{"formula": "ilmenite CdSnO3", "sg": "R-3", "measured": "band gap = 3.07 eV (ilmenite)", "xc": "GW (G0W0@r2SCAN)", "computed band gap Eg [eV]": 2.7}
{"formula": "MoP2", "sg": "Cmc21", "case": "+1.6% biaxial strain in the (001) plane", "measured": "unstrained MoP2 (orthorhombic Cmc21): band gap = 0 eV (metallic, no gap)", "xc": "r2SCAN", "computed band gap Eg [eV]": 0.0}
{"formula": "La8Pt2Se2TeS3", "sg": "C2/m, no. 12", "case": "under biaxial strain of -0.75% in the (100) plane", "xc": "HSE06", "computed band gap Eg [eV]": 0.0}
{"formula": "C3Te8", "sg": "P-1, no. 2", "case": "at 1 GPa", "xc": "HSE06+D3", "computed band gap Eg [eV]": 0.7}
{"formula": "GeSi11", "sg": "P31m, no. 157", "xc": "PBEsol", "computed band gap Eg [eV]": 0.3}
{"formula": "VMoF6", "sg": "R-3", "xc": "PBEsol", "computed band gap Eg [eV]": 0.0}
{"formula": "CoPSe", "sg": "P213, no. 198", "case": "constrained to the CoPS lattice", "xc": "rSCAN", "computed band gap Eg [eV]": 1.2}
{"formula": "KLaSn2O6", "sg": "I-42m", "case": "+1% biaxial strain in the (001) plane", "xc": "r2SCAN+rVV10", "computed band gap Eg [eV]": 2.3}